CuGaSe2 (Pmn21) | PET-OMAD-S (machine-learned potential) | volume: 21.7 Å³/atom [experimental value: CuGaSe2 (I-42d): volume 21.76 Å³/atom (293 K, diffraction)]
CsI6Mg2Rb (P-6m2) | LDA | volume: 37.8 Å³/atom
zinc-blende CdTe (F-43m), +0.5% biaxial strain in the (110) plane | TPSS | volume: 36.3 Å³/atom [experimental value: unstrained CdTe (F-43m): volume 34.01 Å³/atom (diffraction)]
Ge2KLi (Imm2) | PET-MAD-S 1.6 (machine-learned potential) (remark: doubtful: it relaxed to a cell whose proportions differ from the given one's by over 8%) | volume: 38.8 Å³/atom